Simulation summary

According to HSE06, thortveitite-type In₂Si₂O₇ (uniaxial ε_[001] = +1.6%, ε_⊥ = 0) has a mean distance to the nearest neighbour of 1.721 Å, a shortest distance from Si to its first shell of neighbours of 1.614 Å and a longest distance from Si to its first shell of neighbours of 1.640 Å.
At the rMS-RPBEl level, NpRu2Si2 in I4/mmm shows a volume of 16.3 Å³/atom. In the lab, it shows a volume of 16.33 Å³/atom (diffraction).
At the PBEsol level, Sc₈VCu₂ in C2/m, no. 12 shows a mean distance from the V site to its 8 nearest neighbours of 2.823 Å.
According to HSE06, Ca2FeN2 in C2/m (remark: not the ground state; doubtful) has a formation energy of -0.68 eV/atom.
According to r2SCAN, Fr3KBr4 in Cmmm (+3% uniaxial strain along [010]) has a volume of 49.2 Å³/atom.
At the mTASK level, Cd3NbAu4 in P4/mmm (on the lattice of Mg3NbAu4) shows a density of states within about 0.2 eV of the Fermi level of 0.339 states/eV per atom.
According to r2SCAN, W2Mn3Au in P63/mmc (remark: doubtful) has a formation energy of 0.43 eV/atom.
At the rev-vdW-DF2 level, V₂Ti₂S₅Se₃ in Pm, no. 6 shows a theoretical band gap of 0.00 eV.
At the LDA level, ZrTiTa₂N₄ in Pmm2, no. 25 (biaxially strained by -2% in the (001) plane) shows a density of states within about 0.2 eV of the Fermi level of 0.356 states/eV per atom.
According to HSE06, CdSiP₂ chalcopyrite has a lattice constant a of 5.694 Å, a lattice constant c of 10.49 Å, a density of 3.956 g/cm³, a mean distance to the nearest neighbour of 2.333 Å, a shortest distance from Cd to its first shell of neighbours of 2.568 Å and a longest distance from Cd to its first shell of neighbours of 2.568 Å. Experiment gives CdSiP2 (I-42d) a = 5.678 Å and a density of 4 g/cm³ (chalcopyrite).
According to r2SCAN+D3(BJ), Zr₃S₃Se₂Te in P3m1, no. 156 ((0001) biaxial strain, ε_∥ = +1.6%, ε_⊥ = 0) has a mean distance to the nearest neighbour of 2.654 Å, a shortest distance from Se to its first shell of neighbours of 2.666 Å and a longest distance from Se to its first shell of neighbours of 2.713 Å.
At the PBEsol level, marcasite FeS₂ shows an electron effective mass of 1.47 m_e.
According to PBEsol, Cs2AgBiBr6 in Fm-3m (+2% biaxial strain in the (111) plane) has a lattice constant a of 11.25 Å, a density of 4.958 g/cm³, a mean distance to the nearest neighbour of 3.010 Å, a shortest distance from Br to its first shell of neighbours of 2.774 Å, a longest distance from Br to its first shell of neighbours of 2.852 Å and a strain normal to the (111) plane of -2.336 %. When unstrained Cs2AgBiBr6 (cubic double perovskite, Fm-3m) is measured, a = 11.25 Å (powder X-ray diffraction).
At the CHGNet 0.3.0 (machine-learned potential) level, Lu₂CrAlO₆ in P4/mmm, no. 123 (remark: not the ground state; without LO-TO splitting) shows a highest zone-center phonon of 941 cm-1.
At the SevenNet-l3i5 (machine-learned potential) level, Rh₂Cu₇ in P-31m, no. 162 shows an elastic constant C44 of 39.96 GPa, a Poisson's ratio (Hill average) of 0.362, a longitudinal speed of sound in a polycrystal of 4.780 km/s, a transverse speed of sound in a polycrystal of 2.220 km/s and an elastic Debye temperature of 319.9 K.
According to HSE06, LiAgCrO₄ in I-4, no. 82 has a theoretical band gap of 2.79 eV.
According to r2SCAN, wurtzite InSb has a lowest optical phonon at the zone centre (negative if imaginary) of 32.10 cm⁻¹.
According to PBEsol, Rb2TlAs in Amm2 has a volume of 38.8 Å³/atom.
According to MACE-MPA-0 (machine-learned potential), Cd₂PbSe₂Te in P3m1, no. 156 has an elastic constant C11 of 39.58 GPa, an elastic constant C12 of 27.53 GPa, an elastic constant C13 of 21.71 GPa, an elastic constant C33 of 53.78 GPa and an elastic constant C44 of -5.91 GPa.
At the PBEsol level, La₂Ni₄ZnTl₃ in P-4m2, no. 115 shows a volume of 19.8 Å³/atom.
According to PBEsol, Be8HfSc3 in Fmmm has a theoretical band gap of 0.00 eV.
According to r2SCAN, half-Heusler NiMnSb in F-43m, no. 216 has a density of states within about 0.2 eV of the Fermi level of 0.263 states/eV per atom, a mean Fermi velocity of 8.173 10⁵ m/s, a spin polarisation near the Fermi level of 65.94 % and a largest spin moment on one atom of 3.888 μB. Experiment gives it an ordered moment of 3.85 μB (for Mn, XMCD sum rules).
At the rSCAN level, Cs₂NiBrCl₅ in I4mm, no. 107 (biaxially strained by +2.4% in the (001) plane) shows a theoretical smallest direct gap of 0.788 eV.
At the HISS level, Ba₂MnP₂O₈ in C2/m, no. 12 (biaxially strained by +0.8% in the (001) plane) shows a volume of 16.5 Å³/atom. In experiments on unstrained Ba2MnP2O8 (P21/c), the volume is 14.89 Å³/atom (diffraction).
At the r2SCAN level, Ti₂Cu₇ in Fmmm, no. 69 (lattice fixed to that of Ti₂Co₇) shows a bulk modulus of 203 GPa.
According to r2SCAN+SOC, BaSrPt₂Sn₆ in Amm2, no. 38 (remark: doubtful) has a density of states within about 0.2 eV of the Fermi level of 0.377 states/eV per atom.
At the r2SCAN+D3(BJ) level, InSe in C2/m, no. 12 (ε_[100] = -1%, uniaxial) (remark: doubtful: it relaxed to a cell whose proportions differ from the given one's by over 8%) shows an energy relative to the unstrained cell of 0.611 meV/atom and a uniaxial stress, positive in tension of -0.739 GPa.
At the HSE06 level, Na₃Ag₃Zn₂NiO₆ in P31m, no. 157 shows a magnetic moment of 0.19 μB/atom.
At the SevenNet-0 (machine-learned potential) level, Ti3Cu2NiGa2Al in Amm2 shows a bulk modulus of 119 GPa.
According to MACE-MPA-0 (machine-learned potential), Co₂Pt₃ in C2/m, no. 12 has a shear modulus (Hill average) of 96.55 GPa, a Young's modulus (Hill average) of 256.1 GPa, a Poisson's ratio (Hill average) of 0.326, a longitudinal speed of sound in a polycrystal of 4.744 km/s, a transverse speed of sound in a polycrystal of 2.409 km/s and an elastic Debye temperature of 333.2 K.
At the r2SCAN level, ZrRh4Ga3 in R-3m (-2% biaxial strain in the (0001) plane) shows a volume of 14.3 Å³/atom.
At the r2SCAN level, BaPtSi3 in I4mm (-3% biaxial strain in the (001) plane) shows a lattice constant a of 4.289 Å, a lattice constant c of 10.32 Å, a density of 7.290 g/cm³, a mean distance to the nearest neighbour of 2.613 Å, a shortest distance from Pt to its first shell of neighbours of 2.425 Å and a longest distance from Pt to its first shell of neighbours of 2.620 Å. In experiments on unstrained BaPtSi3 (BaNiSn3 type, I4mm), a = 4.409, c = 10.013 Å.